Experiment gives RhGe (Pnma) a formation enthalpy of -110 kJ/mol, or -0.59 eV per atom (by direct synthesis calorimetry). SCAN predicts that RhGe (space group Pnma) has a ΔHf of -0.7 eV per atom.
vdW-DF2 predicts that AuIn2 (space group Fm-3m) has a bulk elastic modulus of 26 GPa.
r2SCAN+D3 gives MnAl2O4 spinel (space group Fd-3m) (remark: D3 may have made this false; in its own antiferromagnetic order) a magnetization M of 0.0 μ_B/atom.
rVV10 predicts that Heusler Ni2HfGa has a ΔHf of -0.5 eV per atom.